Calculated properties

Compound; Symmetry; Case; Theory; Result; observed
PbSnO3; R3c; -; r²SCAN+rVV10; average volume per atom 13 Å^3/atom; PbSnO3 (Fd-3m): volume = 15.39 Å³/atom (diffraction)
Nb3Sb3O13; Cm; -; HSE06; "computed E_g (direct) 4.02 eV; computed band-gap energy (incl. SOC) 3.94 eV; calculated density 4.84 g/cc; energy above the lowest-energy combination of other phases 17 meV per atom"; -
Rh3AlBi2; P-62m; spin-orbit: if heavy; Ziman's formula (on r²SCAN's electron-phonon coupling, with PBEsol's spin-orbit correction); temperature coefficient of the phonon-limited resistivity at 300 K (r2SCAN, with any spin-orbit correction) 0.346 % per K; -
cubic BN; -; carriers: holes; PBEsol, with HSE06's band energies; "hole mobility along the highest-mobility axis (full matrix elements) 360 cm²/(V s); product of the hole mobility and the 3/2 power of the relative DOS effective mass 870 cm²/(V s); hole momentum relaxation time 150 fs; magnitude of the Seebeck coefficient at a hole concentration of 10¹⁸ cm⁻³ in that model 570 μV/K; acoustic-phonon contribution to the hole resistivity, to the nearest 5% 75 %; valence-band DOS mass m*_DOS based on HSE06 band energies 1.79 m₀"; -
MgHgCd2Se4; I-42m; -; strained cells' stresses (r²SCAN+rVV10); longitudinal modulus used as AMSET input 72 GPa; -
La3Al4O7(103) slab; I4/mmm; -; r2SCAN; surface energy per unit area 0.8 J/m^2; -
HfTaWSb; Cmcm; -; r²SCAN+rVV10, with independent particles; "k_film(193 nm) 2.67; 193 nm refractive index (RI) of the film 1.77; absorber thickness for OD = 3 at λ = 193 nm 40 nm"; -
Sc10O6Se9; C2/m; -; HSE06; computed E_g (direct) 2.13 eV; -